InAlPAs (Pmm2), +1% biaxial strain in the (001) plane by PET-OMAD-S (machine-learned potential) => strain energy per atom 1.312 meV atom⁻¹, mean in-plane normal stress in the tension-positive convention 0.869 GPa
Ca1 In1 Ir1 La1 (Amm2) by PBEsol => ΔEf -0.48 eV/atom
Ni1 Pt1 Ta10 (C2/m) by HSE06 => computed band-gap energy 0.00 eV
MgHgSn2As2P2 (C2) by PBEsol => average volume per atom 26.3 Å3/atom
VRh (P2/m) by r²SCAN+rVV10 => average volume per atom 13.3 Å3/atom [experiment: VRh (P4/mmm): volume = 13.58 Å³/atom (diffraction)]
Ba1 Co1 O8 Si2 Sr2 (P-3m1) by r²SCAN+rVV10 => net magnetization 0.21 μB/atom
ZrAuAg2 (I-4m2) by PBEsol => orientation-averaged ρλ product 11.56 10⁻¹⁶ Ω m², in-plane ρλ product 10.23 10⁻¹⁶ Ω m², ρλ along the c-axis 15.63 10⁻¹⁶ Ω m², νH 0.398, longitudinal acoustic velocity (polycrystalline average) 3.943 km s⁻¹, shear sound speed (polycrystalline) 1.624 km s⁻¹
NaLi2LaSb2 (P-3m1) by PET-OMat-S (machine-learned potential) => bulk elastic modulus 38 GPa
Ba1 Fe1 P2 Rh1 (I-4m2), +1% strain applied along the [001] axis by PET-OMat-S (machine-learned potential) => wavenumber of the lowest-lying optical phonon at the Brillouin zone centre (negative if imaginary) 82.48 cm-1
Pt2 Te1 (P63/mmc), +4.5% strain along the [1-100] axis, no transverse cell relaxation by r2SCAN => wavenumber of the lowest-lying optical phonon at the Brillouin zone centre (negative if imaginary) 38.85 cm-1
C1 Hf3 O2 (Immm) by MACE-MPA-0 (machine-learned potential) (remark: doubtful: the cell is unstable against strain in DFT) => bulk elastic modulus 202 GPa
S1 Sc4 Se3 Te2 (C2), in the unit cell of Y4Se3STe2 by HISS => computed band-gap energy 2.58 eV